DFT results

Crystal; Symmetry; System; Functional; Remark; Result; lab value
δ-NTi; -; uniaxially strained by -3.6% along [111], zero transverse strain; PBE; -; lowest zone-center optical phonon frequency (negative if imaginary) 542.6 cm⁻¹; -
ZnBi2Te4; -; sheet, +1.2% biaxial strain in its plane; PET-OMat-S (machine-learned potential); -; "energy relative to the unstrained structure 2.068 meV per atom; mean in-plane 2D stress (positive = tensile) 1.144 N/m"; -
Ti3Mo3Al2C4; P3m1; at 5 GPa; r2SCAN; -; relative volume change -2.312 %; -
TeZn; #216; ε_biax = -2% in the (110) plane; SevenNet-l3i5 (machine-learned potential); -; cell volume per atom 28.9 Å^3/atom; unstrained TeZn (F-43m): volume = 28.08 Å³/atom (diffraction)
ordered Ga0.5Al0.5N; #156; ε_biax = -2.4% in the (0001) plane; PBE; -; cell volume per atom 10.8 Å^3/atom; -
N3NbTa2; #143; -; LAK; doubtful: it includes the strain energy of another functional's geometry; E_f -1.29 eV per atom; -
rock-salt CZr; -; ε_biax = +2.4% in the (110) plane; LDA; -; "mean density of states in a window of roughly ±0.2 eV centred on E_F 0.158 states/eV per atom; mean Fermi velocity ⟨v_F⟩ 5.353 10⁵ m/s"; -
ordered Ge0.5Sn0.5Se2; -; ultrathin sheet; HSE06+D3(BJ); -; VBM depth below vacuum 6.23 eV; -
Y2AlSi2; Immm; -0.75% biaxial strain in the (001) plane; PBEsol; -; "mean density of states in a window of roughly ±0.2 eV centred on E_F 0.460 states/eV per atom; energy relative to the unstrained structure 1.345 meV per atom; mean biaxial stress (tension positive) -1.413 GPa"; -
AlLi2Rh; #216; -; r2SCAN; -; lowest zone-center optical phonon frequency (negative if imaginary) 227.3 cm⁻¹; -
ordered W0.5Mo0.5S2; -; ultrathin sheet, uniaxially strained in-plane by +1%, normal to a shortest lattice vector; PBE; -; VBM depth below vacuum 5.75 eV; -
GeMo2O2; -; ultrathin sheet; MS2; -; vacuum work function 4.66 eV; -
CoFe2Pt; #10; -; PBE; -; "density 11.84 g/cm3; mean nearest-neighbour (NN) spacing 2.618 angstrom; length of lattice vector a 4.512 angstrom; b lattice parameter 2.658 angstrom; lattice constant c 4.527 angstrom; lattice parameter β (conventional cell) 109.2 degrees"; -
cubic BaO3Ti; -; -; PBEsol; -; "shear modulus (VRH average) 116.7 GPa; isotropic Young's modulus in the Voigt–Reuss–Hill (VRH) scheme 287.9 GPa; total-energy difference E − E_Amm2 4.16 meV per atom; Poisson's ratio ν_H in the Hill approximation 0.234; v_L (polycrystal) 7.367 km s⁻¹"; "Young's modulus = 120 GPa (cubic, ceramic, above Tc); BaO3Ti (P4mm): shear modulus = 37 GPa (298 K), Poisson's ratio = 0.325 (298 K), longitudinal speed of sound = 5.47 km/s (ceramic, poled, along poling axis)"
Be4CdSSe4; #44; -; PBEsol+U; doubtful; harmonic average of the effective mass of holes over crystal directions 0.469 mₑ; -
Ge2S5SbSc; #156; -; rev-vdW-DF2; doubtful; electron effective mass 0.77 mₑ; -
alpha-PbO2-type O2Sn; #60; -; MACE-MPA-0 (machine-learned potential); -; total-energy difference E − E_Pa-3 -85.59 meV per atom; -
PbSSeSn; #25; -; PBE; -; distance from S to its farthest first-shell neighbor 3.391 angstrom; -
Se6SnTa3; #193; -; PBE; doubtful: it includes the strain energy of another functional's geometry; E_f -0.75 eV per atom; -
ordered In0.5Al0.5; #65; -; PBEsol; -; E_f 0.19 eV per atom; -
Cl2NiO8; -; ultrathin sheet, strained -0.5% along both in-plane axes; RPBE+U; -; magnetic moment 0.18 μB/atom; -
BaClF; #216; -; LDA; -; "lowest zone-center optical phonon frequency (negative if imaginary) 105.2 cm⁻¹; mean high-frequency relative permittivity 2.789; isotropically averaged refractive index n(λ → ∞) 1.670; Δn (n_e − n_o) 0.000"; BaClF (tetragonal, P4/nmm): refractive index = 1.64 (at 589 nm, single index listed)
NbMo2TaS8; P-6m2; at 2 GPa; LDA; -; cell volume per atom 17.1 Å^3/atom; -
rock-salt AgBr; #225; initially in the B1 phase; GFN1-xTB (tight binding); -; "shear modulus (VRH average) 10.83 GPa; isotropic Young's modulus in the Voigt–Reuss–Hill (VRH) scheme 30.48 GPa; single-crystal elastic constant C11 85.41 GPa; single-crystal elastic constant C12 39.51 GPa; single-crystal elastic constant C44 6.20 GPa; Poisson's ratio ν_H in the Hill approximation 0.407"; shear modulus = 8.8 GPa, Young's modulus = 24.7 GPa, C11 = 56.1 GPa (NaCl type, single crystal, 300 K, adiabatic), C12 = 33 GPa (rock-salt, single crystal, 300 K), C44 = 7.24 GPa (NaCl type, single crystal, 300 K, adiabatic), Poisson's ratio = 0.399 (rock salt, single crystal, 300 K, Hill average of measured single-crystal constants, ultrasonic pulse)
Be5Hf; #191; -; RPBE; -; cell volume per atom 10.4 Å^3/atom; -
GaInO3; #12; at the lattice parameters of InAlO3; PBEsol; -; "mean nearest-neighbour (NN) spacing 1.945 angstrom; ⟨d_NN⟩ (Ga site, 6-fold coordination) 2.001 angstrom"; -
Bi3AlO6; R3; -1.5% biaxial strain in the (0001) plane; PBE; -; "energy relative to the unstrained structure 3.991 meV per atom; mean biaxial stress (tension positive) -2.712 GPa"; -
hexagonal Gd2O3; P-3m1; +1% biaxial strain in the (0001) plane; PET-OMat-S (machine-learned potential); -; cell volume per atom 14.6 Å^3/atom; unstrained Gd2O3 (Ia-3): volume = 15.70 Å³/atom (diffraction)
HgMgTe3Zn; #44; -; PET-OMAD-S (machine-learned potential); -; E_f -0.44 eV per atom; -
ordered InTe0.375Se0.375S0.25; #6; ε_biax = +2% in the (001) plane; r²SCAN+D3(BJ); -; "length of lattice vector a 7.222 angstrom; b lattice parameter 4.186 angstrom; lattice constant c 16.88 angstrom; density 5.215 g/cm3; mean nearest-neighbour (NN) spacing 2.681 angstrom; minimum first-shell coordination distance d_min of Se 2.685 angstrom"; -
RbLiMgF4; P4/mmm; at 4 GPa; WC; -; calculated direct band gap 5.860 eV; -
B2 MgY; #221; -; PET-OMat-S (machine-learned potential); -; "shear modulus (VRH average) 21.87 GPa; isotropic Young's modulus in the Voigt–Reuss–Hill (VRH) scheme 55.45 GPa; single-crystal elastic constant C11 51.40 GPa; single-crystal elastic constant C12 34.00 GPa; single-crystal elastic constant C44 39.80 GPa; Poisson's ratio ν_H in the Hill approximation 0.268"; shear modulus = 26.8 GPa (Voigt average from measured stiffnesses), C11 = 53.3 GPa, C12 = 36.4 GPa, C44 = 39 GPa